{"compound": "LiAgZn2", "space_group": "Fm-3m", "method": "DFT (LDA)", "calculated band gap [eV]": 0.00}
{"compound": "C54 TiSi2", "space_group": "Fddd", "system": "-1.5% uniaxial strain along [001], other dimensions held", "method": "DFT (PBE)", "mean distance to the nearest neighbour [Å]": 2.515, "shortest distance from Ti to its first shell of neighbours [Å]": 2.529, "longest distance from Ti to its first shell of neighbours [Å]": 2.781}
{"compound": "TaNbN2", "space_group": "Imm2", "method": "DFT (PBE)", "mean electron mass [electron masses]": 0.46}
{"compound": "ZrGeSi4N8", "space_group": "R3m", "method": "GFN1-xTB (tight binding)", "elastic constant C13 [GPa]": 126.8, "elastic constant C33 [GPa]": 393.7, "elastic constant C44 [GPa]": 128.1}
{"compound": "KBe2BO3F2", "space_group": "R32", "system": "+1.6% uniaxial strain along [11-20]", "method": "PET-OMat-S (machine-learned potential)", "energy relative to the unstrained cell [meV/atom]": 1.791, "uniaxial stress, positive in tension [GPa]": 2.932}
{"compound": "Hf3Zr3Al6C10", "space_group": "P3m1", "system": "at 2.5 GPa", "method": "PET-OMat-S (machine-learned potential)", "volume [Å³ per atom]": 12.0}
{"compound": "ScGe2SbTe5", "space_group": "P3m1", "method": "GLLB-SC", "hole mass (harmonic mean over directions) [m_e]": 0.126}
{"compound": "Ga3AlO6", "space_group": "Cm", "system": "+1% uniaxial strain along [010]", "method": "revPBE+D3(BJ)", "calculated smallest direct gap [eV]": 2.800, "observed": "Al0.5Ga1.5O3 (alloy, monoclinic beta, C2/m): band gap 5.15 eV (film, XPS energy loss onset)"}
{"compound": "ScAlO3", "space_group": "R32", "system": "-1.2% uniaxial strain along [0001]", "method": "DFT (PBE)", "remark": "doubtful", "mean electron mass [electron masses]": 1.87}
{"compound": "CaCdAsBr", "space_group": "Pmm2", "system": "at 1 GPa", "method": "GLLB-SC", "mean electron mass [electron masses]": 0.25}
{"compound": "TiAl2", "space_group": "Cmmm", "system": "+1.5% uniaxial strain along [001]", "method": "DFT (PBE)", "remark": "without LO-TO splitting", "top optical phonon [cm⁻¹]": 343}
{"compound": "CsRbSnF6", "space_group": "P3m1", "method": "GLLB-SC", "hole mass (harmonic mean over directions) [m_e]": 1.544}